DFT results

Q: What does optB88-vdW give for AsScSeTe2 [R-3m] (remark: doubtful: it includes the strain energy of another functional's geometry)?
A: The formation energy is -0.73 eV per atom.

Q: What does DD-RSH-CAM give for MgGa2Se2Te2 [C2]?
A: The calculated smallest direct gap is 2.621 eV.

Task: estimate the N12 result for Cu4MnSe4 [I-42m] (at 8 GPa).
Answer: volume 17.1 Å³ per atom

Task: estimate the WC result for MgHgSn2P4 [I-4] (-1.6% [001] uniaxial strain).
Answer: calculated band gap 0.49 eV

Q: What does HSE give for RbNaI2O6 [Pm]?
A: The calculated smallest direct gap is 4.064 eV.

Q: What does GGA-PBEsol give for TaRh3 [P6_3/mmc] (remark: without LO-TO splitting)?
A: The highest zone-center phonon frequency is 254 cm⁻¹.

Q: What does HSE12 give for InGa2N2As [Cm]?
A: The energy of mixing from In3N2As and Ga3N2As in the Imm2 structure is -0.056 meV/atom.

Q: What does HSE give for LaNiGe [P-6m2]?
A: The formation energy is -0.76 eV per atom.

Task: estimate the GGA-PBEsol result for MoGeC2 [P3m1] (lattice fixed to that of MoSiC2).
Answer: density of states within about 0.2 eV of the Fermi level 0.382 states/eV per atom

Q: What does SevenNet-0 (machine-learned potential) give for zinc monoselenide (ZnSe) [P4_2/mnm]?
A: The volume is 24.9 Å³ per atom.
Experiment gives ZnSe (F-43m) a volume of 22.76 Å³/atom (diffraction).

Task: estimate the optB88-vdW result for CaAuIn2 [Cmcm].
Answer: density of states within about 0.4 eV of the Fermi level 0.341 states/eV per atom

Task: estimate the r²SCAN result for CaMgSeS [Amm2] (-3.6% [010] uniaxial strain).
Answer: energy relative to the unstrained cell 6.905 meV/atom and uniaxial stress, positive in tension -2.624 GPa

Task: estimate the N12 result for LuAuO2 [R-3m].
Answer: mean electron effective mass 0.64 electron masses

Q: What does BEEF-vdW give for MgTiPd2 [Fm-3m] (remark: without LO-TO splitting)?
A: The highest zone-center phonon frequency is 271 cm⁻¹.

Task: estimate the HSE result for YHfPt4Si2 [P-6m2] (lattice fixed to that of YHfPt4Ga2).
Answer: calculated band gap 0.00 eV

Task: estimate the r²SCAN result for LiAgGa2Se4 [I-42m] (remark: without LO-TO splitting).
Answer: highest zone-center phonon frequency 363 cm⁻¹

Task: estimate the r²SCAN result for yttrium sulfofluoride (YSF) [Pnma] (-3% equibiaxial strain in (001), other strain components zero) (remark: without LO-TO splitting).
Answer: highest zone-center phonon frequency 483 cm⁻¹

Task: estimate the PET-OMat-S (machine-learned potential) result for Ta3VRh4 [I4/mmm].
Answer: volume 15.4 Å³ per atom

Q: What does GGA-PBEsol give for Ru2IrCuAl2 [F222]?
A: The density of states within about 0.2 eV of the Fermi level is 0.834 states/eV per atom, the Drude plasma energy (mean over directions) is 2.492 eV and the resistivity times mean free path, ρλ (mean over directions) is 20.19 10⁻¹⁶ Ω m².

Q: What does PET-OMAD-S (machine-learned potential) give for SrMg5 [F-43m] (remark: without LO-TO splitting)?
A: The highest zone-center phonon frequency is 309 cm⁻¹.

Task: estimate the HSE result for Ti2AlSb3 [P-4m2].
Answer: density of states within about 0.2 eV of the Fermi level 0.359 states/eV per atom

Q: What does HSE give for tetragonal tungstia [P4/ncc] (biaxial ε_∥ = -2%, (001) plane)?
A: The volume is 13.3 Å³ per atom.
Experiment gives unstrained WO3 (P4/ncc) a volume of 13.74 Å³/atom (diffraction).

Task: estimate the HSE result for NbAu2 [I4/mmm] (remark: without LO-TO splitting).
Answer: highest zone-center phonon frequency 192 cm⁻¹

Q: What does GGA-PBEsol give for ordered Hf0.75Zr0.25S2 [C2/m] (remark: without LO-TO splitting)?
A: The highest zone-center phonon frequency is 411 cm⁻¹.

Task: estimate the GGA-PBEsol result for Mg2Cd2Zn2Se3S3 [P1].
Answer: highest zone-centre vibration of the computed cell 346.7 cm⁻¹, energy of mixing from MgCdZnSe3 and MgCdZnS3 in the Cm structure 1.646 meV/atom and hole mass (harmonic mean over directions) 0.359 m_e

Q: What does HSE give for TaNbMoAl [P4mm]?
A: The density of states within about 0.2 eV of the Fermi level is 0.461 states/eV per atom and the mean Fermi velocity is 3.971 10⁵ m/s.

Q: What does r²SCAN give for Mg2AgGaS4 [I-42m]?
A: The lowest optical phonon at the zone centre (negative if imaginary) is 60.87 cm⁻¹, the mean electronic relative permittivity is 4.767, the long-wavelength refractive index (mean over directions) is 2.183 and the birefringence (extraordinary less ordinary index) is -0.063.

Q: What does MACE-MPA-0 (machine-learned potential) give for Al4Ga2Sb5As [R3]?
A: The transverse speed of sound in a polycrystal is 2.413 km/s and the elastic Debye temperature is 261.9 K.

Task: estimate the PET-MAD-S 1.6 (machine-learned potential) result for TaNbCuAl3 [R3m] (+2% uniaxial strain along [1-100], other dimensions held).
Answer: lowest optical phonon at the zone centre (negative if imaginary) 108.2 cm⁻¹

Q: What does GGA-PBEsol give for Nb4InSiC2 [P-6m2]?
A: The formation energy is -0.58 eV per atom.

Q: What does HSE06+D3(BJ) give for LaHBr2 [P6_3/mmc]?
A: The calculated band gap is 4.85 eV.

Q: What does HSE give for Rh2PtGa [P4/mmm]?
A: The formation energy is -0.49 eV per atom.